formula, symmetry, case, functional, remark, calculated electronic band gap [eV], measured
MgGeN2, R-3m, +1% uniaxial strain along [1-100], DD-r2SCANH, -, 4.3, "MgGeN2 (Pna21): band gap = 4.28 eV (film, optical transmittance)"
Fe4EuCaSi4, "Cmmm, orthorhombic", -, HSE06, -, 0.0, -
Cu2ZnSiS4, Pmn21, +1.5% uniaxial strain along [001], LDA, -, 1.2, "unstrained Cu2ZnSiS4 (orthorhombic, wurtzite-derived, Pmn21): band gap = 3.25 eV"
Cs4TiO4 (cesium orthotitanate), "C2/m, monoclinic", -, r2SCAN, -, 1.0, -
Rh2TaMg, "P4/mmm, tetragonal", -, HSE06, doubtful: it relaxed to a cell whose proportions differ from the given one's by over 8%, 0.0, -
Nb4NaK3O12, "Im-3m, cubic", (111) in-plane biaxial strain of -2.4%, M11, -, 8.3, -
Pb2VTiS8, "P-3m1, trigonal", -, HSE06+D3(BJ), doubtful, 0.3, -
ReFeAl, I4mm, -, r2SCAN-L, -, 0.0, -
In2Al4N3As3, Cm, -, r2SCAN, -, 0.0, -
Pd2NiSi4, R-3m, -, HSE06, -, 0.0, -
GaZr2Se4, "P2/m, monoclinic", -, MGGAC, -, 0.0, -
Ti4CaSrO10, "P1, triclinic", "(100)-plane biaxial strain: -3%, cell clamped out of plane", HSE12, -, 5.0, -
GeSb4STe6, "P-3m1, trigonal", -, HSE06, -, 0.5, -
SbGa4NAs4, "R3m, rhombohedral", -, r2SCAN+SOC, doubtful: the gap is so narrow that the bands may be crossed or inverted, 0.1, -
WO3, P-421m, -, HSE06@PBE, -, 2.8, WO3 (phase not stated): band gap = 2.8 eV (orthorhombic)
Sn4Pt, "Ccce, orthorhombic", uniaxial strain ε = +1% along [100], PBEsol, -, 0.0, "unstrained Sn4Pt (orthorhombic Sn4Pt type, Ccce): band gap = 0 eV (metallic, no gap)"
Cd3MgSe3Te, "Amm2, orthorhombic", -, HSEsol, -, 1.4, -
Hf4BO3, "Pm-3m, cubic", lattice fixed to that of Hf4BN3, HSE06, -, 0.0, -
Al2In2Cu4S6TeSe, "P1, triclinic", at 2 GPa, HSE06, -, 1.9, -
Nb5Si3, P63/mcm, -, HSE06, -, 0.0, "Nb5Si3 (I4/mcm): band gap = 0 eV (metallic, no gap)"
InB3P4, "P-4m2, tetragonal", -, PBEsol+D3, -, 0.0, -
AlTaGe, "Cmcm, orthorhombic", -, rMS-RPBEl, -, 0.0, -
Co5IrSc6, "Cmmm, orthorhombic", uniaxial strain ε = +4.5% along [001], HSE12s, -, 0.0, -
PdNa2Br6, "R-3, rhombohedral", -, HSE12, -, 1.9, -